crystal	symmetry	system	theory	remark	result	measured
Ag3CuNi2Sn2	P-4m2	+0.8% biaxial strain in the (001) plane	r2SCAN meta-GGA	-	mean density of states in a window of roughly ±0.2 eV centred on E<sub>F</sub> 0.401 states/eV per atom	-
hexagonal MoReS<sub>4</sub>	P-6m2	external pressure of 2 GPa	PBE+D3(BJ)	-	mean density of states in a window of roughly ±0.2 eV centred on E<sub>F</sub> 0.523 states/eV per atom	-
orthorhombic TiZr<sub>2</sub>NbSi<sub>4</sub>	Pmmm	+2.4% isotropic strain within the (001) plane	WC	-	mean density of states in a window of roughly ±0.2 eV centred on E<sub>F</sub> 0.534 states/eV per atom	-
monoclinic Ni<sub>3</sub>Al<sub>4</sub>	C2/m	ε = +1% along [010], all other strain components zero	DFT (PBEsol)	-	mean density of states in a window of roughly ±0.2 eV centred on E<sub>F</sub> 0.499 states/eV per atom	-
trigonal Zn<sub>3</sub>Se<sub>2</sub>Te	P-3m1	-	r²SCAN+D3(BJ)	-	mean density of states in a window of roughly ±0.2 eV centred on E<sub>F</sub> 0.192 states/eV per atom	-
monoclinic Ti<sub>2</sub>TaNbN<sub>4</sub>	P2/m	-	DFT (PBEsol)	-	mean density of states in a window of roughly ±0.2 eV centred on E<sub>F</sub> 0.441 states/eV per atom	-
1T-FeCl2	P-3m1	-	rev-vdW-DF2	-	mean density of states in a window of roughly ±0.2 eV centred on E<sub>F</sub> 0.807 states/eV per atom; average v<sub>F</sub> 1.469 10⁵ m/s; spin polarization around the Fermi energy -100 %; largest on-site spin moment 3.498 μB	FeCl2 (R-3m): ordered moment = 4.5 μB (for Fe, neutron diffraction)
orthorhombic Zn<sub>3</sub>PSb	Pmm2	+1.2% isotropic strain within the (001) plane	DFT (PBEsol)	-	mean density of states in a window of roughly ±0.2 eV centred on E<sub>F</sub> 0.179 states/eV per atom; mean in-plane normal stress in the tension-positive convention 1.133 GPa	-
cubic NiZn	Pm-3m	in the unit cell of AgZn	DFT (PBEsol)	-	mean density of states in a window of roughly ±0.2 eV centred on E<sub>F</sub> 0.718 states/eV per atom; average v<sub>F</sub> 3.913 10⁵ m/s; largest on-site spin moment 0.003 μB	-
TiNbSi2	Immm	+1% biaxial strain in the (001) plane, other dimensions held	optB86b-vdW	-	mean density of states in a window of roughly ±0.2 eV centred on E<sub>F</sub> 0.480 states/eV per atom; average v<sub>F</sub> 5.405 10⁵ m/s	-
VWCN	Pmm2	-	MS2	-	mean density of states in a window of roughly ±0.2 eV centred on E<sub>F</sub> 0.123 states/eV per atom	-
hexagonal SiS<sub>2</sub>	P6<sub>3</sub>/mmc	-	r2SCAN meta-GGA	-	mean density of states in a window of roughly ±0.2 eV centred on E<sub>F</sub> 0.086 states/eV per atom	-
2H-NbS<sub>2</sub>	-	-	rev-vdW-DF2	-	mean density of states in a window of roughly ±0.2 eV centred on E<sub>F</sub> 0.890 states/eV per atom	-
trigonal PbIrPAs	P3m1	+1% isotropic strain within the (0001) plane	LAK	-	mean density of states in a window of roughly ±0.2 eV centred on E<sub>F</sub> 0.384 states/eV per atom; average v<sub>F</sub> 6.716 10⁵ m/s	-
Sr2TiNbSe6	P4/mmm	-	WC	doubtful	mean density of states in a window of roughly ±0.2 eV centred on E<sub>F</sub> 0.400 states/eV per atom	-
cubic Cd<sub>2</sub>HfZrO<sub>6</sub>	Fm-3m	-	DFT (PBE)	doubtful	mean density of states in a window of roughly ±0.2 eV centred on E<sub>F</sub> 0.070 states/eV per atom	-
rhombohedral Hf<sub>4</sub>C<sub>3</sub>N	R-3m	-	SCAN	-	mean density of states in a window of roughly ±0.2 eV centred on E<sub>F</sub> 0.143 states/eV per atom	-
CaGa2	P63/mmc	at 1 GPa	DFT (PBE)	-	mean density of states in a window of roughly ±0.2 eV centred on E<sub>F</sub> 0.136 states/eV per atom	-
orthorhombic PdNiSi<sub>2</sub>	Pmn2<sub>1</sub>	sheared by +3.6% between the [001] and [100] axes	r2SCAN meta-GGA	-	mean density of states in a window of roughly ±0.2 eV centred on E<sub>F</sub> 0.294 states/eV per atom	-
TiNiSi4	R-3m	+1% uniaxial strain along [11-20]	DFT (PBEsol)	-	mean density of states in a window of roughly ±0.2 eV centred on E<sub>F</sub> 0.344 states/eV per atom; strain energy 0.721 meV per atom; uniaxial normal stress (compression negative) 1.550 GPa	-
tetragonal Mg<sub>2</sub>YCSb	P4/mmm	-	DFT (PBEsol)	-	mean density of states in a window of roughly ±0.2 eV centred on E<sub>F</sub> 0.120 states/eV per atom; polycrystalline shear modulus in the Voigt-Reuss-Hill approximation 65.02 GPa; VRH-averaged elastic modulus E 154.2 GPa; ν<sub>VRH</sub> 0.186; longitudinal sound speed in the polycrystalline material 5.988 km/s; S-wave velocity of the polycrystalline material 3.720 km/s	-
tetragonal CeRuPO	P4/nmm	external pressure of 10 GPa	DFT-LDA	doubtful: the average over energy may be far from the value at the Fermi level itself, and can even change the other way	mean density of states in a window of roughly ±0.2 eV centred on E<sub>F</sub> 0.961 states/eV per atom; spin polarization around the Fermi energy 23.97 %	-
cubic LaCuO<sub>3</sub>	Pm-3m	input structure in space group P4/mmm	r2SCAN meta-GGA	-	mean density of states in a window of roughly ±0.2 eV centred on E<sub>F</sub> 0.220 states/eV per atom; relative total energy (R-3c phase taken as zero) 16.77 meV per atom	-
δ-Ni<sub>3</sub>Sb	-	-	DFT (PBEsol)	-	mean density of states in a window of roughly ±0.2 eV centred on E<sub>F</sub> 0.783 states/eV per atom	-
L12 ScGa3	Pm-3m	-	DFT-LDA	doubtful	mean density of states in a window of roughly ±0.2 eV centred on E<sub>F</sub> 0.434 states/eV per atom; average v<sub>F</sub> 6.042 10⁵ m/s	-
rhombohedral AgIn	R-3m	-	DFT (PBEsol)	-	mean density of states in a window of roughly ±0.2 eV centred on E<sub>F</sub> 0.362 states/eV per atom; average v<sub>F</sub> 11.55 10⁵ m/s; relative total energy (P4/mmm phase taken as zero) 4.64 meV per atom	-
orthorhombic Ni<sub>3</sub>Cu<sub>3</sub>Al<sub>2</sub>	Pmm2	in the unit cell of Ni<sub>3</sub>Cu<sub>3</sub>Sn<sub>2</sub>	r2SCAN meta-GGA	-	mean density of states in a window of roughly ±0.2 eV centred on E<sub>F</sub> 0.546 states/eV per atom	-
monoclinic PtPdGe<sub>2</sub>	P2<sub>1</sub>/m	under uniaxial strain of +1.5% in the [010] direction	DFT-LDA	-	mean density of states in a window of roughly ±0.2 eV centred on E<sub>F</sub> 0.261 states/eV per atom	-
hexagonal ScBN<sub>2</sub>	P-6m2	in the unit cell of AlBN<sub>2</sub>	r2SCAN meta-GGA	-	mean density of states in a window of roughly ±0.2 eV centred on E<sub>F</sub> 0.394 states/eV per atom; average v<sub>F</sub> 2.482 10⁵ m/s	-
orthorhombic CoFe<sub>2</sub>	Cmmm	in the unit cell of CoAl<sub>2</sub>	DFT-LDA	-	mean density of states in a window of roughly ±0.2 eV centred on E<sub>F</sub> 0.552 states/eV per atom; spin polarization around the Fermi energy -27.86 %; largest on-site spin moment 2.671 μB	-
WMoS2Te2	-	sheet, +4% biaxial strain in its plane	DFT (PBE)	doubtful	mean density of states in a window of roughly ±0.2 eV centred on E<sub>F</sub> 0.216 states/eV per atom	-
tetragonal In<sub>3</sub>PSb<sub>2</sub>	I4/mmm	external pressure of 1 GPa	DFT (PBEsol)	-	mean density of states in a window of roughly ±0.2 eV centred on E<sub>F</sub> 0.581 states/eV per atom	-